Computed values

With DFT-LDA, we obtain for 6H-silicon carbide (P6_3mc, #186) (initial structure: P63mc) a calculated Eg of 1.97 eV. In the lab, it shows a band gap of 3.02 eV (6H).
Calculations on SnMoSe2S2 (P-6m2) with HSE06 hybrid DFT yield a calculated Eg of 0.00 eV.
With r2SCAN meta-GGA, we obtain for ScIn2AlN4 (Cmmm) a calculated Eg of 1.54 eV.
With WC, we obtain for ordered Sc0.5In0.5N (R-3m, #166) a calculated Eg of 1.82 eV.
Calculations on Nb2CSi (Pmmn) with DFT-LDA yield a calculated Eg of 0.00 eV.
With HSE06 hybrid DFT, we obtain for sodium chromite (C2/m, #12) (uniaxially strained by +3% along [001]) a calculated Eg of 4.74 eV.
With HSE06 hybrid DFT, we obtain for In2YN3 (P-3m1, #164) (with the lattice vectors of YSc2N3) a calculated Eg of 2.29 eV.
Calculations on Li6Cl5I (Cmmm, #65) with DFT (PBEsol) yield a calculated Eg of 5.38 eV.
Calculations on Zn2SSe (P-4m2) with revPBE+D3(BJ) yield a calculated Eg of 1.78 eV.
Calculations on ordered Ga1.5Al0.5O3 (Cm, #8) (uniaxially strained by +1.5% along [001]) with DFT (PBE) yield a calculated Eg of 2.68 eV. As measured, Ga1.5Al0.5O3 (alloy, monoclinic beta, C2/m) has a band gap of 5.15 eV (film, XPS energy loss onset).
With PBE0, we obtain for zinc-blende cadmium selenide a calculated Eg of 1.81 eV. As measured, CdSe (F-43m) has a band gap of 1.67 eV (zincblende).
Calculations on Al4GaScN6 (Cm, #8) (with the lattice vectors of ScInAl4N6) with DFT (PBE) yield a calculated Eg of 3.23 eV.